Simulation summary

[PBE0] Al2In2PSb3 in Pmm2: calculated energy band gap = 1.60 eV
[SevenNet-0 (machine-learned potential)] Cu2IrMn in I4/mmm: stiffness matrix element C44 = 62.91 GPa, Hill-averaged Poisson ratio = 0.353
[DFT-PBEsol] GaAgSe2O8 in C2/m (remark: doubtful): static dielectric constant ε0 = 10.1
[DFT (LDA)] PtHf2S2Se4 in P3m1 (remark: doubtful: the gap is so narrow that the bands may be inverted): electron band mass = 0.52 m₀
[DFT-PBEsol] CuPt2Mo in Pmmm: Hill-averaged Poisson ratio = 0.309, polycrystalline longitudinal sound velocity = 5.115 km/s, transverse elastic wave velocity in the polycrystal = 2.691 km/s, Debye temperature derived from elastic moduli = 370.5 K
[GFN1-xTB (tight binding)] Ga4AlN5 in R3m: cell volume per atom = 12.8 Å^3/atom
[DFT-PBEsol] RuIr3 in Pmmm (remark: without LO-TO splitting): highest optical phonon frequency at Γ = 215 cm-1
[DFT-r2SCAN] Al5W3 in Pmmm: density of electronic states g(E) within roughly 0.2 eV on either side of the Fermi level = 0.462 states/eV per atom
[HSEsol] ordered Sc0.75Ga0.25N in C2/m, keeping the Sc3InN4 lattice: calculated energy band gap = 1.64 eV
[HSE06+D3(BJ)] TiHfS4 in P-6m2: lowest zone-center optical phonon frequency (negative if imaginary) = 30.89 cm-1
[DFT-r2SCAN] B2NP in P-4m2: formation energy from the elements = -0.36 eV/atom
[DFT (LDA)] ordered Ge0.25Si0.75 in P-6m2, -2% isotropic strain within the (0001) plane: cell volume per atom = 19.6 Å^3/atom
[LDA (VWN)] InAu2Pd in F-43m (remark: doubtful: it includes the strain energy of another functional's geometry): energy difference ΔE with respect to the P4/mmm phase = 34.01 meV/atom
[DFT-HSE06] BiMgTlBr6 in P312 (remark: doubtful): electron band mass = 0.97 m₀
[DFT-PBEsol] rock-salt ZnO: K0 = 190 GPa [measured: bulk modulus 202.5 GPa (powder, 300 K, high-pressure X-ray diffraction)]
[TASK] Bi4Sb2S3 in P-3m1, +2.25% isotropic strain within the (0001) plane: calculated smallest direct gap = 1.031 eV
[rev-vdW-DF2] AuLiSrGeS2Se2 in P1: cell volume per atom = 23.6 Å^3/atom
[r²SCAN+D4] Ga3BAs4 in R3m: cell volume per atom = 20.2 Å^3/atom
[DFT-r2SCAN] Sc6Co3In2Ga in Cmmm: density of electronic states g(E) within roughly 0.4 eV on either side of the Fermi level = 0.423 states/eV per atom, spin polarisation near the Fermi level = 11.73 %, largest local magnetic moment (spin contribution) = 1.558 μB
[PBEsol+SOC] ordered MgSe0.5Te0.5 in I-42d, -2.4% isotropic strain within the (001) plane: calculated energy band gap = 2.13 eV
[DFT-PBEsol] Ag3Co3O4 in R-3m (remark: not the ground state): total magnetic moment per atom = 0.59 μB per atom
[LDA (VWN)] InAg2NaCl6 in R3: calculated smallest direct gap = 1.652 eV
[rMS-RPBEl] ZnAuY2 in P4/mmm: cell volume per atom = 23.1 Å^3/atom
[DFT (LDA)] AgLuSr2F8 in I4/mmm: electron band mass = 0.56 m₀